DFT (PBEsol) run on TiO2 (I-42d) finished: V/N = 24.2 Å³ per atom; vs expt.: TiO2 (P42/mnm): volume = 10.39 Å³/atom (300 K, diffraction)
DFT (PBEsol) run on rutile SnO2 (P42/mnm), neutral Sn vacancy, under +3% of biaxial strain in the (001) plane, 24-atom cell, O-rich (remark: doubtful: it includes the strain energy of another functional's geometry) finished: formation enthalpy = 6.87 eV
revPBE run on AgAl₆ (112̄0) surface (R3̄), thickness t = 11.3 Å finished: D(E) averaged from about 0.2 eV below to about 0.2 eV above EF = 0.400 states/eV per atom
DFT (LDA) run on CoPt (112̄0) surface (R3̄m), thickness t = 9.3 Å finished: D(E) averaged from about 0.2 eV below to about 0.2 eV above EF = 1.259 states/eV per atom, spin polarization near the Fermi level = -60.39 %, max. atomic spin moment ms = 1.968 Bohr magnetons
PBE+D3(BJ) run on ordered Ge₀.₅Si₀.₅C (P3m1), point defect N_C (next to 3 Si), site fraction 1/18 (remark: doubtful) finished: c = 6.542 angstrom, change in average atomic volume = -2.106 %
HSE06@PBE run on sinoite (disilicon dinitride oxide), (110) surface plane, thickness t = 18.8 Å finished: electron affinity χ = 2.42 eV
DFT (r2SCAN) run on Al₃Lu (0001) surface (P6₃/mmc), thickness t = 6.9 Å (remark: doubtful) finished: D(E) averaged from about 0.2 eV below to about 0.2 eV above EF = 0.392 states/eV per atom
DFT (PBEsol) run on N₂NbZr (Pmma), neutral point defect Cᵢ, supercell size: 32 atoms, reference: pure elements finished: formation enthalpy = 4.70 eV
DFT (PBEsol) run on BaTe₄Th (C2/m) finished: formation enthalpy = -1.26 eV atom⁻¹
DFT (LDA) run on I₆Na₂Re (R3̄), free-standing 2D crystal, 2-layer slab finished: E_vac − E_VBM = 5.97 eV
DFT (PBE) run on scheelite zirconium germanate (001) surface, thickness t = 8.0 Å finished: E_vac − E_VBM = 7.49 eV
DFT (PBEsol) run on FeMgO₂ (112̄0) surface (R3̄m), thickness t = 7.4 Å finished: WF = 3.35 eV
GFN1-xTB (tight binding) run on S₈TaW₃ (P6̄m2) finished: D(E) averaged from about 0.4 eV below to about 0.4 eV above EF = 0.255 states/eV per atom, Hill shear modulus = 29.97 GPa, E_Hill = 77.46 GPa, C11 = 190.8 GPa, C12 = 42.82 GPa, C13 = 14.30 GPa
DFT (PBE) run on AgAs₂BaRh (100) surface (I4̄m2), thickness t = 4.4 Å finished: surface energy γ = 0.48 J/m2
AM05 run on ordered In₀.₂₅Ga₀.₅Al₀.₂₅As (112̄0) surface (R3m), thickness t = 4.1 Å finished: E_vac − E_VBM = 5.20 eV
vdW-DF run on ordered Ge₀.₅Sn₀.₅O₂ (010) surface (Cmmm), thickness t = 13.3 Å finished: E_vac − E_VBM = 7.48 eV
DFT (PBE) run on ordered MgTe₀.₂₅Se₀.₇₅ (112̄0) surface (R3m), thickness t = 10.8 Å finished: electron affinity χ = 3.50 eV
DFT (PBEsol) run on FeLiP (100) surface (P4/nmm), thickness t = 9.1 Å (remark: doubtful) finished: WF = 4.29 eV
HSE06@PBE run on ferroelectric LiNbO3 (R3c), (11-20) surface, 10.3 Å film finished: calculated band-gap energy = 5.12 eV; vs expt.: bulk LiNbO3 (R3c): optical gap = 3.78 eV
PBEsol+D3 run on SSe₈ (P1) (remark: doubtful: it includes the strain energy of another functional's geometry) finished: mixing energy relative to Se and S in the P3121 structure = 17.86 meV per atom
AM05 run on I₄Tl₂Zn (P2₁) finished: V/N = 38.8 Å³ per atom; vs expt.: volume = 38.66 Å³/atom (diffraction)
HSE03 run on SiGe5N8 (Pm), neutral Ge vacancy (site 3 of 5), 28-atom cell finished: calculated widest band gap in the vicinity of the Fermi level = 1.538 eV, calculated electronic gap between occupied and empty levels = 0.000 eV, total spin magnetic moment of the cell = 4 Bohr magnetons, max. atomic spin moment ms = 0.796 Bohr magnetons
DFT (PBE) run on MoP₂Ti (010) surface (Imm2), thickness t = 9.9 Å finished: surface energy γ = 2.42 J/m2
DFT (PBE) run on MgTiO3 (C2/m), (100) surface, 19.0 Å film finished: electron affinity χ = 4.22 eV